DFT results

YPt2Ge2 (P4/nmm); DFT-r2SCAN (remark: has imaginary modes; without LO-TO splitting); top optical phonon 258 cm⁻¹
PtZnTeO6 (No. 163); DFT-r2SCAN (remark: without LO-TO splitting); top optical phonon 691 cm⁻¹
NbBaO2N (No. 99); DFT-r2SCAN (remark: without LO-TO splitting); top optical phonon 807 cm⁻¹
BaSrGa4O8 (P-31m); DFT-r2SCAN (remark: has imaginary modes; without LO-TO splitting); top optical phonon 854 cm⁻¹
Ba2Ge2Se5 (No. 62); r2SCAN+rVV10 (remark: without LO-TO splitting); top optical phonon 298 cm⁻¹
gadolinium titanate pyrochlore; DFT-r2SCAN (remark: without LO-TO splitting); top optical phonon 768 cm⁻¹
BaCr2S3 (Cmcm); DFT-r2SCAN (remark: without LO-TO splitting); top optical phonon 400 cm⁻¹
Pd9Si2 (No. 62); DFT-r2SCAN (remark: without LO-TO splitting); top optical phonon 395 cm⁻¹
MgFeP4O12 (C2/c); r2SCAN+U (remark: without LO-TO splitting); top optical phonon 1339 cm⁻¹
AsP2 (No. 12); r2SCAN+rVV10 (remark: has imaginary modes; without LO-TO splitting); top optical phonon 508 cm⁻¹
HfV3S6 (P6322); r2SCAN+U (remark: has imaginary modes; without LO-TO splitting); top optical phonon 403 cm⁻¹
V3WSe8 (Cm); r2SCAN+rVV10 (remark: without LO-TO splitting); top optical phonon 353 cm⁻¹
CrB-type AlHf; DFT-r2SCAN (remark: without LO-TO splitting); top optical phonon 407 cm⁻¹
Sr4Mn3O10 (Cmce); r2SCAN+U (remark: without LO-TO splitting); top optical phonon 838 cm⁻¹
Cr2FeKO8 (No. 12); r2SCAN+U (remark: without LO-TO splitting); top optical phonon 1034 cm⁻¹
SnCoCuS4 (No. 74); DFT-r2SCAN (remark: without LO-TO splitting); top optical phonon 401 cm⁻¹
Ca4As2Se (Fd-3m); r2SCAN+rVV10 (remark: without LO-TO splitting); top optical phonon 259 cm⁻¹
lanthanum niobate (LaNbO4) (No. 36); DFT-r2SCAN (remark: without LO-TO splitting); top optical phonon 803 cm⁻¹ [experiment: LaNbO4 (monoclinic fergusonite, C2/c): highest zone-centre phonon = 803.4 cm⁻¹ (powder, 300 K, Raman spectroscopy)]
gadolinium sesquichloride (Gd2Cl3) (No. 12); r2SCAN+rVV10 (remark: without LO-TO splitting); top optical phonon 244 cm⁻¹
ScCuCaSe3 (No. 11); DFT-r2SCAN (remark: without LO-TO splitting); top optical phonon 273 cm⁻¹
Sc4SeS5 (No. 12); DFT-r2SCAN (remark: without LO-TO splitting); top optical phonon 356 cm⁻¹
PtMgAsO6 (No. 163); DFT-r2SCAN (remark: without LO-TO splitting); top optical phonon 698 cm⁻¹
IrBiY2O8 (No. 65); DFT-r2SCAN (remark: without LO-TO splitting); top optical phonon 757 cm⁻¹
LaRhIn (P-62m); DFT-r2SCAN (remark: without LO-TO splitting); top optical phonon 169 cm⁻¹
SnBa2Te3 (No. 15); r2SCAN+rVV10 (remark: without LO-TO splitting); top optical phonon 119 cm⁻¹
BaLa3B4O12 (No. 155); DFT-r2SCAN (remark: has imaginary modes; without LO-TO splitting); top optical phonon 1238 cm⁻¹
SnCdAg2Te2Se2 (No. 42); r2SCAN+rVV10 (remark: without LO-TO splitting); top optical phonon 210 cm⁻¹
Nd2(C3H2O6)3·6H2O (No. 155); r2SCAN+rVV10 (remark: without LO-TO splitting); top optical phonon 3594 cm⁻¹
Nb5N6 (P63/mcm); DFT-r2SCAN (remark: without LO-TO splitting); top optical phonon 666 cm⁻¹
V3Ga2O8 (No. 15); r2SCAN+U (remark: without LO-TO splitting); top optical phonon 753 cm⁻¹
SnPtSe (No. 198); DFT-r2SCAN (remark: without LO-TO splitting); top optical phonon 207 cm⁻¹
CaAg2ZnF8 (P-1); DFT-r2SCAN (remark: without LO-TO splitting); top optical phonon 486 cm⁻¹